* BeGeAs2 (space group Pca21, orthorhombic): r²SCAN bulk modulus K 77 GPa
* YCuOBr2 (space group P4/nmm): HSE computed smallest direct band-gap energy Eg,dir 3.23 eV, computed fundamental gap including spin–orbit effects 3.15 eV
* HgVO2(PO4) (space group P21/c, monoclinic): HSE mean atomic volume 16.5 Å³/atom
* NbV2O6 (space group P42/mnm), (210) surface: r²SCAN surface energy per unit area 1.01 J/m^2
* Ta3W5Mo4 (space group C2/m, monoclinic): GGA-PBEsol bulk modulus K 281 GPa
* BaAgAl3 (space group I4mm, tetragonal): r²SCAN calculated density 4.61 g/cm3, ΔE vs. competing phases 25 meV/atom, atomization energy per atom 3.41 eV atom⁻¹, N(EF) 0.43 per eV per atom
* Bi3MnGe2O11 (space group Pnnn, orthorhombic): r²SCAN net magnetization 0.00 μB/atom
* ordered Mg0.25Zn0.75O (space group R3m, rhombohedral): HSE computed band gap 2.79 eV; vs lab value: Mg0.25Zn0.75O (alloy, P63mc): band gap 3.83 eV (film, optical absorption)
* orthorhombic PrAlO3: r²SCAN elongation ratio of the Wulff shape 1, equilibrium morphology flatness 1.06, fraction of the Wulff shape covered by the predominant {hkl} family 39 %, Wulff-averaged surface energy 1.66 J/m^2, formation energy of a 5 nm nanoparticle -3.416 eV atom⁻¹, ECS sphericity 0.96
* Zr3Ti3Pd16Al7 (space group P4/mmm): r²SCAN shear modulus μ 59 GPa, Young's modulus E 157 GPa
* Ta4HgBi2 (space group I4/mmm, tetragonal): r²SCAN net magnetization 0.00 μB/atom
* Rb2MgSiTe2Se2 (space group P-421m, tetragonal): r2SCAN+rVV10 mean atomic volume 31.3 Å³/atom
* Mg6Ti9N16 (space group P2/m, monoclinic): HSE computed band gap 1.53 eV
* Rh4Zn2SnGe (space group P4/mmm), (112) surface: r²SCAN (remark: on (112), next to Rh) r2SCAN dissociative adsorption energy of H2 (adjacent fragments) -0.83 eV
* NaRh2O4 (010) surface (space group Pmmn, orthorhombic): r²SCAN electron work function 2.37 eV
* Ti6Sn4W3MoO32 (space group P1, triclinic): r2SCAN+rVV10 shear modulus μ 47 GPa, Young's modulus E 124 GPa